| crystal | symmetry | case | method | mean atomic volume [Å3/atom] | measured |
|---|---|---|---|---|---|
| tetragonal scheelite VBiO₄ | - | - | r²SCAN | 12.7 | VBiO4 (Pbcn): volume 13.51 Å³/atom (diffraction) |
| trigonal Si₃GeSn₂ | P3m1 | -1% (0001) biaxial strain | PBEsol | 24.4 | - |
| rhombohedral ordered Ge₀.₈Sn₀.₂S₀.₂Te₀.₈ | R-3m | external pressure of 0.5 GPa | r²SCAN | 25.9 | - |
| NbPt4S6Se4 | P3m1 | +2.4% uniaxial strain along [11-20] | r2SCAN+rVV10 | 20.2 | - |
| rhombohedral Hg₂Cd₅Se₇ | R3m | - | PBEsol | 28.5 | - |
| tetragonal ZrCaN₂ | I4₁/amd | - | PET-OMAD-S (machine-learned potential) | 12.9 | - |
| 9R Li | R-3m | - | HSE06 | 20.5 | volume 21.06 Å³/atom (20 K, diffraction) |
| orthorhombic Bi2Se3 | Pnma | - | r²SCAN | 29.7 | volume 28.11 Å³/atom (diffraction) |